umangite (Cu3Se2): calculated and measured properties

Lattice constant a
- calculated, DFT (PBE): 6.389 Å
- calculated, DFT (PBEsol): 6.238 Å
- calculated, DFT (r2SCAN): 6.331 Å
- experiment: 6.402 Å (umangite, tetragonal)
- experiment: 6.402 Å (umangite)

Density
- calculated, DFT (PBE): 6.483 g/cm³
- calculated, r2SCAN+rVV10: 6.79 g/cm³
- calculated, DFT (r2SCAN): 6.68 g/cm³
- calculated, rev-vdW-DF2: 6.6 g/cm³
- calculated, DFT (PBEsol): 6.867 g/cm³
- experiment: 6.604 g/cm³ (umangite, X-ray density)
- experiment: 6.59 g/cm³ (umangite, X-ray density)

Volume
- calculated, DFT (r2SCAN): 17.34 Å³/atom
- calculated, rev-vdW-DF2: 17.54 Å³/atom
- calculated, r2SCAN+rVV10: 17.06 Å³/atom
- calculated, SevenNet-0 (machine-learned potential): 17.72 Å³/atom
- calculated, PET-OMAD-S (machine-learned potential): 16.79 Å³/atom
- calculated, DFT (PBE): 17.86 Å³/atom
- calculated, PET-OMat-S (machine-learned potential): 17.66 Å³/atom
- calculated, MACE-MPA-0 (machine-learned potential): 18.05 Å³/atom
- calculated, PET-MAD-S 1.6 (machine-learned potential): 17.34 Å³/atom
- calculated, DFT (PBEsol): 16.86 Å³/atom
- experiment: 17.54 Å³/atom (diffraction)
- experiment: 17.56 Å³/atom (diffraction)

Formation energy
- calculated, MACE-MPA-0 (machine-learned potential): -0.143 eV/atom
- calculated, PET-MAD-S 1.6 (machine-learned potential): -0.192 eV/atom
- calculated, PET-OMat-S (machine-learned potential): -0.145 eV/atom
- calculated, PET-OMAD-S (machine-learned potential): -0.135 eV/atom
- calculated, DFT (r2SCAN): -0.191 eV/atom
- calculated, DFT (PBE): -0.131 eV/atom
- calculated, r2SCAN+rVV10: -0.182 eV/atom
- calculated, DFT (PBEsol): -0.138 eV/atom
- calculated, rev-vdW-DF2: -0.122 eV/atom
- experiment: -94.6 kJ/mol, or -0.1961 eV/atom (formation enthalpy, powder, 298.15 K, EMF)

Lattice constant c
- calculated, DFT (PBEsol): 4.333 Å
- calculated, DFT (r2SCAN): 4.323 Å
- calculated, DFT (PBE): 4.374 Å
- experiment: 4.276 Å (umangite, tetragonal)
- experiment: 4.279 Å